Simulation summary

| compound | symmetry | functional | volume [Å³/atom] | observed |
|---|---|---|---|---|
| rhombohedral nickel hexathiohypodiphosphate | R-3 | r2SCAN+rVV10 | 18.5 | - |
| orthorhombic La2Ag2In | Cmmm | r²SCAN | 26.7 | - |
| orthorhombic V6MoRh | Cmmm | r²SCAN | 13.5 | - |
| SrAlSb | Pnma | r2SCAN+rVV10 | 30.3 | - |
| monoclinic C2H12FFeN6O8S2 | C2/c | r2SCAN+rVV10 | 9.3 | volume 9.69 Å³/atom (293 K, diffraction) |
| monoclinic CaPd2Sn3 | C2/m | r²SCAN | 22.7 | - |
| FePt2 | C2/m | r²SCAN | 14.6 | - |
| monoclinic LiAgBi2S4 | P2/m | r²SCAN | 22.0 | - |
| Sn4Bi2P | R-3m | r2SCAN+rVV10 | 28.2 | - |
| hexagonal Ti2SbN | P6_3/mmc | r²SCAN | 14.5 | - |
| orthorhombic C5H8LiNO4 | P2_12_12_1 | r2SCAN+rVV10 | 8.3 | volume 8.83 Å³/atom (299 K, diffraction) |
| Ag2CdIBr3 | P1 | r2SCAN+rVV10 | 31.7 | - |
| monoclinic Rb3CeEr2S6 | C2/m | r2SCAN+rVV10 | 27.4 | - |
| monoclinic La4SbAs2Se | P2/m | r2SCAN+rVV10 | 30.4 | - |
| monoclinic Pt2SnBi3 | Pm | r2SCAN+rVV10 | 25.5 | - |
| monoclinic barium gallate | Cc | r²SCAN | 16.3 | - |